First-principles data

| crystal | space group | system | functional | remark | result | measured |
|---|---|---|---|---|---|---|
| RuPd2Pt3Si3 | Amm2 | - | WC | doubtful: it includes the strain energy of another functional's geometry | formation enthalpy -0.6 eV per atom | - |
| SbAlPAs | Pmm2 | - | DFT-PBEsol | - | V/N 21 Å³/atom | - |
| silver indium telluride (AgInTe₂) | R3m | - | rev-vdW-DF2 | - | V/N 28 Å³/atom | AgInTe2 (I-42d): volume = 33.02 Å³/atom (diffraction) |
| magnesium oxide (MgO) | - | two-dimensional crystal | DFT (LDA) | - | EA 1.6 eV | - |
| Mg₂Zn₂S₃Se | P3m1 | +0.8% biaxial strain in the (10-10) plane | DFT-r2SCAN | - | theoretical energy gap 2.5 eV | - |
| gallium aluminum nitride (GaAlN₂) | P3m1 | +1% uniaxial strain along [1-100] | DFT-PBE | - | a 3.194 angstrom; cell length c 10.26 angstrom; density ρ 4.600 g/cm3; mean NN distance 1.927 angstrom; shortest center-to-vertex distance in the Al coordination polyhedron 1.909 angstrom; maximum distance from Al to its first-shell neighbors 1.932 angstrom | - |
| rhodium cobalt silicide (RhCo₃Si₄) | R3 | - | DFT-PBE | - | bulk modulus 215 GPa | - |
| intermetallic FeCo₂Ni₃ | P2/m | +1.5% biaxial strain in the (001) plane | DFT (LDA) | - | maximum distance from Co to its first-shell neighbors 2.488 angstrom; lattice strain perpendicular to the (001) planes -0.837 % | - |